{"compound": "lithium hexafluoroniobate", "space_group": "C2/m", "method": "GGA-PBEsol", "volume [Å^3/atom]": 15.0}
{"compound": "Mo₃S₄Se₂", "space_group": "P3m1", "method": "r2SCAN+rVV10", "lowest zone-center optical phonon frequency (negative if imaginary) [cm-1]": 21.46}
{"compound": "In₂CdF₄", "space_group": "I4/mmm", "method": "rVV10", "mass density [g/cc]": 5.710, "average nearest-neighbor distance [Å]": 2.397, "lattice constant a [Å]": 3.925, "lattice constant c [Å]": 15.78, "average nearest-neighbor distance at the 8-coordinate Cd site [Å]": 2.385}
{"compound": "Pb₂LaTaO₆", "space_group": "R3̄", "method": "LDA", "remark": "doubtful: it includes the strain energy of another functional's geometry", "ΔH_f [eV/atom]": -2.66}
{"compound": "NbCuCo₄", "space_group": "F4̄3m", "method": "HSE06", "ΔH_f [eV/atom]": -0.01}
{"compound": "chromium diphosphide", "space_group": "P6̄m2", "method": "GGA-PBEsol", "C44 [GPa]": 99.11, "Voigt-Reuss-Hill Poisson ratio ν_VRH": 0.270, "v_L (polycrystal) [km s⁻¹]": 7.529, "shear sound speed (polycrystalline) [km s⁻¹]": 4.224, "Debye temperature from elastic constants [K]": 581.5}
{"compound": "InGa3Al4P8", "space_group": "R3m", "method": "GFN1-xTB (tight binding)", "volume [Å^3/atom]": 22.3}
{"compound": "Mo₂TiS₃Se₃", "space_group": "R3", "system": "in the unit cell of Zr₂TiS₃Se₃", "method": "PBEsol+SOC", "calculated E_gap [eV]": 0.00}
{"compound": "Ta₄As₅P₃", "space_group": "P1", "method": "PET-OMAD-S (machine-learned potential)", "polycrystalline shear modulus in the Voigt-Reuss-Hill approximation [GPa]": 93.16, "E_VRH [GPa]": 230.3, "frequency of the highest optical mode at Γ in the computed cell [cm-1]": 352.2, "mixing energy relative to TaAs₂ and TaP₂ in the C2/m structure [meV/atom]": 15.12, "Voigt-Reuss-Hill Poisson ratio ν_VRH": 0.236, "v_L (polycrystal) [km s⁻¹]": 5.253}
{"compound": "paramontroseite vanadium dioxide", "system": "biaxial ε_∥ = -2%, (001) plane", "method": "r2SCAN+SOC", "magnetic moment [μB/atom]": 0.33}
{"compound": "HfIn3N4", "space_group": "Pm-3m", "method": "LDA", "electronic DOS in a window of about ±0.4 eV centered on the Fermi energy [states/eV per atom]": 0.247, "mixing energy relative to HfN and InN in the Fm3̄m structure [meV/atom]": 165.6}
{"compound": "MgCdZnS3", "space_group": "Cm", "method": "GGA-PBEsol", "B_0 [GPa]": 65}
{"compound": "Ti₈Zn₃Pt", "space_group": "C2/m", "method": "r²SCAN", "electronic DOS in a window of about ±0.4 eV centered on the Fermi energy [states/eV per atom]": 0.721, "frequency of the highest optical mode at Γ in the computed cell [cm-1]": 303.4, "mixing energy relative to Ti₂Pt and Ti₂Zn in the I4/mmm structure [meV/atom]": -4.351}
{"compound": "MnRu2Sb", "space_group": "R-3m", "method": "N12", "magnetic moment [μB/atom]": 0.00}
{"compound": "Cu₃Mn", "space_group": "R3̄m", "method": "GGA-PBEsol", "remark": "not the ground state", "ΔH_f [eV/atom]": 0.21}
{"compound": "Pd₆GeSi₂", "space_group": "P6̄2m", "method": "SevenNet-0 (machine-learned potential)", "remark": "doubtful: it relaxed to a cell whose proportions differ from the given one's by over 8%", "C44 [GPa]": 34.39, "Voigt-Reuss-Hill Poisson ratio ν_VRH": 0.436, "v_L (polycrystal) [km s⁻¹]": 4.426, "shear sound speed (polycrystalline) [km s⁻¹]": 1.491, "Debye temperature from elastic constants [K]": 204.9}
{"compound": "ZrIr₂Cu", "space_group": "P4/mmm", "method": "PET-OMat-S (machine-learned potential)", "B_0 [GPa]": 211}
{"compound": "ReB2-type ruthenium diboride", "lab value": "RuB2 (Pmmn): volume = 8.97 Å³/atom (diffraction)", "method": "LDA", "volume [Å^3/atom]": 8.6}
{"compound": "cadmium telluride", "lab value": "shear modulus = 14.2 GPa, Young's modulus = 37 GPa (zincblende), C11 = 53.51 GPa (zincblende, 298 K), C12 = 36.5 GPa (single crystal, 293 K, ultrasonic), C44 = 20.44 GPa (zincblende, 300 K), Poisson's ratio = 0.41 (zincblende)", "method": "PET-OMAD-S (machine-learned potential)", "polycrystalline shear modulus in the Voigt-Reuss-Hill approximation [GPa]": 13.66, "E_VRH [GPa]": 36.88, "C11 [GPa]": 51.67, "C12 [GPa]": 35.43, "C44 [GPa]": 19.36, "Voigt-Reuss-Hill Poisson ratio ν_VRH": 0.349}
{"compound": "NbCr₂C₂N", "space_group": "Amm2", "system": "in the unit cell of NbW₂C₂N", "method": "r²SCAN", "remark": "without LO-TO splitting", "ω_max(Γ) [cm-1]": 559}
{"compound": "MgHfF₆", "space_group": "C2/m", "method": "HSE06", "calculated lowest direct bandgap [eV]": 9.738}
{"compound": "PdRh₂", "space_group": "I4/mmm", "method": "GGA-PBEsol", "volume [Å^3/atom]": 13.9}
{"compound": "PoTeCl₂", "space_group": "C2/m", "method": "PET-MAD-S 1.6+D3(BJ) (machine-learned potential)", "polycrystalline shear modulus in the Voigt-Reuss-Hill approximation [GPa]": 8.03, "E_VRH [GPa]": 21.54, "frequency of the highest optical mode at Γ in the computed cell [cm-1]": 287.6, "Voigt-Reuss-Hill Poisson ratio ν_VRH": 0.342}
{"compound": "InBN₂", "space_group": "P4̄m2", "method": "optB88-vdW", "harmonic average of the effective mass of holes over crystal directions [m_e]": 0.291}
{"compound": "B3 beryllium sulphide", "system": "(111) biaxial strain, ε_∥ = -1.5%, ε_⊥ = 0", "method": "PET-OMat-S (machine-learned potential)", "E_strained − E_unstrained [meV/atom]": 5.007, "mean in-plane stress (negative in compression) [GPa]": -3.816}
{"compound": "ZrTaP", "space_group": "P6̄2m", "method": "GGA-PBEsol", "C33 [GPa]": 306.6, "C44 [GPa]": 129.5, "Voigt-Reuss-Hill Poisson ratio ν_VRH": 0.281, "v_L (polycrystal) [km s⁻¹]": 5.681, "shear sound speed (polycrystalline) [km s⁻¹]": 3.135, "Debye temperature from elastic constants [K]": 408.4}
{"compound": "Ga₂AlPAs₂", "space_group": "P3m1", "method": "OFR2", "volume [Å^3/atom]": 21.7}
{"compound": "LaSn2Ge2", "space_group": "P-3m1", "method": "r²SCAN", "volume [Å^3/atom]": 26.9}
{"compound": "GaAl₂Bi₃", "space_group": "Imm2", "method": "PET-OMat-S (machine-learned potential)", "B_0 [GPa]": 36}
{"compound": "In₅AlAs₆", "space_group": "P4̄m2", "method": "TPSSh", "calculated E_gap [eV]": 0.62}
{"compound": "Cu₂CrInO₄", "space_group": "C2/m", "method": "evGW@r2SCAN", "remark": "not the ground state", "calculated E_gap [eV]": 2.35}
{"compound": "HgPbS", "space_group": "Pmn2₁", "method": "PET-OMAD-S (machine-learned potential)", "ΔH_f [eV/atom]": -0.25}